Calculated properties

1. fcc cobalt: r2SCAN density of states within about 0.2 eV of the Fermi energy 0.645 states/eV per atom, average vF 5.398 10⁵ m/s, spin polarization near EF -60.69 %, highest spin moment of any atom 1.875 Bohr magnetons; vs observed: Co (cubic close-packed (fcc), nanocrystalline, Fm-3m): ordered moment 1.8 μB (film, 21.6 nm, for Co, 300 K, SQUID magnetometry)